DFT results

DFT-LDA gives rhombohedral Cs2K2CdAsP in No. 160 a harmonic average of the effective mass of holes over crystal directions of 1.142 mₑ and an enthalpy of mixing ΔH_mix from the R-3m end members Cs2K2CdP2 and Cs2K2CdAs2 of 0.751 meV atom⁻¹.
r²SCAN+SOC predicts that the (010) surface of Ta3MoAs3P in Cm (8.4 Å film) has a N(E) within ~0.2 eV of EF of 0.480 states/eV per atom.
PET-OMAD-S (machine-learned potential) gives orthorhombic ScHfZr2 in No. 62 an average volume per atom of 22.3 Å^3/atom.
HSE06 hybrid DFT gives hexagonal Ca3Cu3As2Sb in No. 189 a theoretical band gap of 0.32 eV.
r2SCAN meta-GGA gives tetragonal Ca2Pb2TeS3 in No. 139 a density of 5.435 g cm⁻³, an average distance from each atom to its closest neighbor of 2.953 angstrom, a lattice parameter a of 6.038 angstrom, a unit cell dimension c of 12.04 angstrom, a mean Te–neighbor distance (6 nearest neighbors) of 3.067 angstrom and a mean S–neighbor distance (6 nearest neighbors) of 3.001 angstrom.
In experiments on undoped MgSiO3 (enstatite, Pbca), the band gap is 8.8 eV (300 K, normal-incidence specular reflectance). r2SCAN meta-GGA predicts that Ni on the Mg site (Ni(Mg)) in CaIrO3-type magnesium metasilicate (site fraction 1/10) has a theoretical width of the largest electronic gap close to EF of 3.004 eV and a theoretical occupied-unoccupied gap of 3.004 eV.
HSE06 hybrid DFT gives Pd substituting for Cu (site 1 of 2) in Cu6ZnGa in P-6m2 (1 in 18) a substitutional energy of -0.99 eV.
BEEF-vdW gives a neutral Rh-on-Zn antisite in Sc2Rh5ZnB2 in P4/mbm (40-atom cell) a N(E) within ~0.4 eV of EF of 0.487 states/eV per atom.
mBEEF gives Mo on the Fe site (Mo(Fe)) (site 1 of 4) in tetragonal Fe4Co4PtNi in No. 99 (site fraction 1/16) a N(E) within ~0.4 eV of EF of 0.531 states/eV per atom, a spin polarisation of the electronic states near the Fermi level of -34.10 % and a maximum spin magnetic moment on a single atom of 3.078 μ_B.
HSE06 hybrid DFT gives La2Au3Zn4Ga in P-4m2 a N(E) within ~0.4 eV of EF of 0.515 states/eV per atom.
AM05 gives tetragonal Ti5TaIr2 in No. 115 a N(E) within ~0.4 eV of EF of 1.183 states/eV per atom.
As measured, KRh2P2 (I4/mmm) has a volume of 19.59 Å³/atom (diffraction). r2SCAN meta-GGA predicts that KRh2P2 in I4/mmm has an average volume per atom of 20.0 Å^3/atom.
MACE-MPA-0 (machine-learned potential) predicts that monoclinic Zr2IrZn in No. 11 has a lowest ω_opt(Γ) (< 0 if imaginary) of 73.77 cm⁻¹.
r²SCAN+D3(BJ) predicts that a 2D sheet of monoclinic ordered W0.2Mo0.8Se2 in No. 8 (N = 2 layers) has a harmonic average of the effective mass of holes over crystal directions of 1.304 mₑ.
DFT-LDA gives a (100)-cut slab of Mn2AlSi (about 8 Å thick, orientation given in the ordered crystal's axes, with indium in place of the outermost aluminum) a work function φ of 4.62 eV.
r²SCAN+D3(BJ)-ATM gives a (10-10) slab of hexagonal BaRh2In in No. 194 (4.0 Å thick film) (remark: doubtful) a N(E) within ~0.2 eV of EF of 1.157 states/eV per atom.